Within r2SCAN+D3(BJ), Ga7InSe6S2 [P3m1] (uniaxial strain ε = +1% along [11-20]) is found to have a volume of 24.5 Å³ per atom.
PdPtSn2S8 [P-1] was studied in r2SCAN+D3(BJ), where its volume equals 20.7 Å³ per atom.
Within BEEF-vdW, Ag2PtNiO4 [P2/m] (uniaxial strain ε = -1.5% along [010]) is found to have a volume of 13.5 Å³ per atom.
Within LDA, InGa2Sb2 [P-3m1] is found to have a volume of 25.6 Å³ per atom.
BiPtLaO6 [P312] was studied in HSE06, where its volume equals 14.5 Å³ per atom.
Within MACE-MPA-0 (machine-learned potential), GaCaPO [P3m1] is found to have a volume of 17.5 Å³ per atom.
ZnCs2F4 [I4/mmm] was studied in PET-MAD-S 1.6 (machine-learned potential), where its volume equals 18.8 Å³ per atom.
Within LDA, TeOS [P21/m] is found to have a volume of 16.8 Å³ per atom.
Within HSE06, Na2N3Br [P4/mbm] is found to have a volume of 17.4 Å³ per atom.
Ni2IrGe4 [R-3m] was studied in PBEsol, where its volume equals 15.0 Å³ per atom.
AgB [I4/mmm] was studied in rev-vdW-DF2, where its volume equals 14.4 Å³ per atom.
Within PET-MAD-S 1.6+D3(BJ) (machine-learned potential), Ti2PbO5 [Pmmn] (under 3 GPa) is found to have a volume of 11.7 Å³ per atom.
GaInPSb [R3m] was studied in PBEsol, where its volume equals 27.0 Å³ per atom.
Within r2SCAN, TiHfO4 [I41md] (uniaxial strain ε = +3.6% along [001]) is found to have a volume of 11.6 Å³ per atom.
Within PBEsol, SiSe2 [I-42d] is found to have a volume of 25.4 Å³ per atom. Measurements on SiSe2 (Ibam) find a volume of 28.28 Å³/atom (diffraction).
Within HSE06, TlK2CsCl4 [P2/m] (ε_biax = +2.4% in the (001) plane) is found to have a volume of 36.1 Å³ per atom.
Within r2SCAN+D3(BJ), Al2Mg2Te4Se [P-3m1] (uniaxial strain ε = -1% along [1-100]) is found to have a volume of 28.2 Å³ per atom.
Al3Rh [C2/c] was studied in HISS, where its volume equals 14.4 Å³ per atom.
Within r2SCAN, Ruddlesden-Popper SnBa2O4 (uniaxial strain ε = +1% along [001]) is found to have a volume of 16.5 Å³ per atom. When unstrained SnBa2O4 (I4/mmm) is measured, the volume is 16.17 Å³/atom (diffraction).
Within PET-MAD-S 1.6 (machine-learned potential), Cu4K4SeS3 [Imm2] is found to have a volume of 22.3 Å³ per atom.
Within r2SCAN+rVV10, TlSe-type GaInTe2 (under 2 GPa) is found to have a volume of 28.0 Å³ per atom.
Cu3YP [P4mm] was studied in PBEsol, where its volume equals 14.9 Å³ per atom.
Within r2SCAN+rVV10, AlGa2Y2N5 [R-3m] is found to have a volume of 11.2 Å³ per atom.
double perovskite InNaCs2Cl6 was studied in PBEsol+D3(BJ), where its volume equals 27.6 Å³ per atom.
MgPb5SSe5 [P2/m] (+1.5% biaxial strain in the (001) plane) was studied in PET-OMat-S (machine-learned potential), where its volume equals 28.4 Å³ per atom.
hcp Hf [P63/mmc] (-0.5% biaxial strain in the (10-10) plane) was studied in PET-MAD-S 1.6 (machine-learned potential), where its volume equals 22.4 Å³ per atom. In experiments on unstrained Hf (P63/mmc), the volume is 22.38 Å³/atom (diffraction).
AlSc2YN4 [Cmmm] (ε_biax = +1.2% in the (010) plane) was studied in r2SCAN, where its volume equals 11.6 Å³ per atom.
RuPSe [P21/c] was studied in r2SCAN, where its volume equals 16.4 Å³ per atom.
Within MACE-MPA-0 (machine-learned potential), Ta4WRu3 [P4/mmm] is found to have a volume of 16.3 Å³ per atom.
InB3As4 [R3m] (under 10 GPa) was studied in r2SCAN+rVV10, where its volume equals 15.1 Å³ per atom.
Within MACE-MPA-0 (machine-learned potential), WSnBaO6 [P312] is found to have a volume of 16.5 Å³ per atom.
Within PET-OMAD-S (machine-learned potential), B3As2Sb [I-4m2] is found to have a volume of 15.0 Å³ per atom.